Crystal & Symmetry & Case & experiment & Functional & Remark & Result \\
\hline
MnCo₄O₈ & P2₁/c, no. 14 & - & - & DFT-HSE06 & - & computed band gap 2.35 eV \\
Fe₄Li₃As₃P & P4mm, no. 99 & - & - & DFT-r2SCAN & - & computed band gap 0.00 eV \\
MoTa₂O₆ & P-31m, no. 162 & - & - & r2SCAN+U & - & net moment 0.00 μB per atom \\
white tin (tin) & - & - & volume = 27.06 Å³/atom (298 K, diffraction) & r2SCAN+rVV10 & - & volume 27.1 Å³ per atom \\
NiFeAs₂ & P2₁/m, no. 11 & (001) face & - & DFT-r2SCAN & - & surface energy 0.98 J/m² \\
YMn₂CmO₃Se₂ & C222, no. 21 & - & - & DFT-r2SCAN & - & shear modulus 33 GPa; Young's modulus 88 GPa \\
In₂Ni & Fm-3m, no. 225 & - & - & the RPA on formation and cohesion (on r2SCAN's orbitals) & from fcc In & formation energy by the RPA -0.16 eV per atom \\
Sb2B9N9HBr3 & C2 & - & - & r2SCAN+rVV10 & - & density 3.38 g/cm³; energy above competing phases 51 meV/atom; cohesive energy 5.79 eV/atom \\
ZnMo3N6 & R3m & - & - & DFT-r2SCAN & - & shear modulus 158 GPa; Young's modulus 405 GPa \\
Sc₂YbS₄ & Pnma, no. 62 & - & - & DFT-HSE06 & - & energy of formation -2.19 eV per atom \\
BiTiSiO5 & P212121 & - & - & r2SCAN+U+rVV10 & - & density 6.17 g/cm³; energy above competing phases 133 meV/atom \\
WN2 & P63/mmc & (0001) surface & - & DFT-r2SCAN & - & surface energy 1.66 J/m² \\
VSbP & P1, no. 1 & - & - & r2SCAN+rVV10 & - & density 5.92 g/cm³; energy above competing phases 50 meV/atom; cohesive energy 4.33 eV/atom; states at Fermi level 0.17 per eV per atom \\
Ac₂RaO₄ & Fd-3m, no. 227 & - & - & DFT-r2SCAN & - & mean linear thermal expansion at 300 K in the full quasi-harmonic approximation by r2SCAN 6.8 10⁻⁶/K; share of the positive part of the expansion at 300 K that modes with a negative Grüneisen parameter cancel, by r2SCAN 18 % \\
corundum-type gallium(III) oxide & - & (0001) face & - & DFT-r2SCAN & - & surface energy 1.23 J/m² \\
ZnCu₂As₂ & P3m1, no. 156 & - & - & r2SCAN+rVV10 & - & net moment 0.00 μB per atom \\
Ru₂ZrO₅ & Pmn2₁, no. 31 & - & - & DFT-r2SCAN & - & largest atomic moment 0.94 μB; magnetisation 0.00 T; size of the spin polarisation at Fermi level 0.00 % \\
C15 Ir₂Ho & - & - & - & r2SCAN, quasi-harmonic to first order & - & mean linear thermal expansion at 300 K by r2SCAN 7.8 10⁻⁶/K; mean linear thermal expansion from 300 to 1000 K by r2SCAN 8.1 10⁻⁶/K; mean Grüneisen parameter at 300 K by r2SCAN 2.20; thermal pressure coefficient at 300 K by r2SCAN 5.09 MPa/K \\
Cu₂Co₆Ti₇Sb₈ & Imm2, no. 44 & - & - & DFT-r2SCAN & - & density 7.34 g/cm³; energy above competing phases 40 meV/atom; cohesive energy 4.39 eV/atom \\
Cd3BeCr8S16 & P63mc & - & - & DFT-HSE06 & - & computed least direct gap 2.14 eV \\
RuZnF₇ & C2/m, no. 12 & - & - & r2SCAN+rVV10 & - & net moment 0.00 μB per atom \\
Ga₁₁Cu₆Ba₂ & R-3m, no. 166 & - & - & DFT-r2SCAN & - & net moment 0.00 μB per atom \\
Be₃MgO₄ & P2₁, no. 4 & - & - & DFT-r2SCAN & - & density 3.06 g/cm³; energy above competing phases 61 meV/atom; cohesive energy 5.97 eV/atom \\
Pd₂CuRb₂S₄ & Fmmm, no. 69 & - & - & r2SCAN+rVV10 & - & gain of a spin spiral over the lowest collinear order 0.0 meV per magnetic atom; twist of the spin spiral 0 ° per nm; angle from collinear of the spiral's nearest spins that turn 0.00 ° \\
VFeO₃ & Pna2₁, no. 33 & - & - & r2SCAN, by a search for non-collinear orders & - & net moment with spins free to turn 0.00 μB per formula unit \\
Rh₃Fe₂Si & P-3m1, no. 164 & - & - & DFT-r2SCAN & - & net moment 0.00 μB per atom \\
IrYO₄ & Pc, no. 7 & - & - & DFT-r2SCAN & - & energy of formation -2.04 eV per atom \\
Pt₂Ti & P2₁/m, no. 11 & - & - & DFT-r2SCAN & - & energy of formation -0.94 eV per atom \\
chalcopyrite ZnGeSb₂ & I-42d, no. 122 & start: HSE06 & - & G0W0@HSE06 with spin-orbit coupling & - & margin of the class by G0W0 0.36 eV; inversion energy by G0W0 (negative if inverted) 0.36 eV \\
YZrAsS5 & P21 & - & - & r2SCAN+rVV10 & - & net moment 0.00 μB per atom \\
GaCr₄GeC₂ & P6₃/mmc, no. 194 & - & - & DFT-r2SCAN & - & bulk modulus 144 GPa \\
Cr₅Te₈ & P-3m1, no. 164 & - & CrTe1.6 (alloy, C2/m): saturation moment per atom = 0.9231 μB (saturation magnetization) & DFT-r2SCAN & - & largest atomic moment 3.35 μB; magnetisation 0.50 T; size of the spin polarisation at Fermi level 53 %; lead of parallel spins over the best other order 11 meV per magnetic atom \\